Experimentally, unstrained C (Fd-3m) has a volume of 5.67 Å³/atom (283 K, diffraction). At the DFT (r2SCAN) level, diamond (C) (-1% biaxial strain in the (001) plane) shows a volume of 5.6 Å³ per atom.
At the HSEsol level, Al₂ScIn₃N₆ (P31m, #157) (-2.4% uniaxial strain along [11-20], other dimensions held) shows a calculated smallest direct gap of 2.223 eV.
According to MACE-MPA-0 (machine-learned potential), Pd₃Ca₂Ba₂MgO₈ (P4/mmm, #123) has a formation energy of -1.80 eV per atom.
At the SevenNet-0 (machine-learned potential) level, Sr₂SbNbO₆ (P4/mmm, #123) (remark: without LO-TO splitting) shows a highest zone-center phonon of 563 cm⁻¹.
At the DFT-PBEsol level, CdSnTe₂ (P4/mmm, #123) shows a lowest optical phonon at the zone centre (negative if imaginary) of 28.31 cm⁻¹.
In the lab, W2N (cubic, Fm-3m) shows a density of 17.8 g/cm³ (298 K). At the DFT-PBEsol level, W2N (I41/amd) shows a density of 17.74 g/cm³, a mean distance to the nearest neighbour of 2.098 Å, a lattice constant a of 4.254 Å, a lattice constant c of 7.896 Å and a mean distance from the W site to its 3 nearest neighbours of 2.120 Å.
At the optB88-vdW level, GaSc3O6 (R3) shows a volume of 11.4 Å³ per atom.
According to rVV10, ordered Hf₀.₅Zr₀.₅O₂ (Pc, #7) (-1% biaxial strain in the (001) plane) has a volume of 11.4 Å³ per atom.
At the DFT-PBEsol level, ordered Al₀.₅Ga₀.₅P (P4̄m2, #115) (-1.5% uniaxial strain along [110]) shows an energy relative to the unstrained cell of 1.265 meV/atom and a uniaxial stress, positive in tension of -1.298 GPa.
At the PET-OMAD-S (machine-learned potential) level, WN (I4/mmm, #139) (+2.4% biaxial strain in the (001) plane, other dimensions held) shows an energy relative to the unstrained cell of 32.19 meV/atom and a mean in-plane stress, positive in tension of 17.50 GPa.
According to DFT-PBE, WTiO4 (I-4m2) (+1.5% biaxial strain in the (001) plane) has a volume of 11.4 Å³ per atom.
According to PET-OMat-S (machine-learned potential), Sn₂NiCu₂Ag₃ (Pm, #6) (-0.75% biaxial strain in the (001) plane) has a volume of 16.6 Å³ per atom.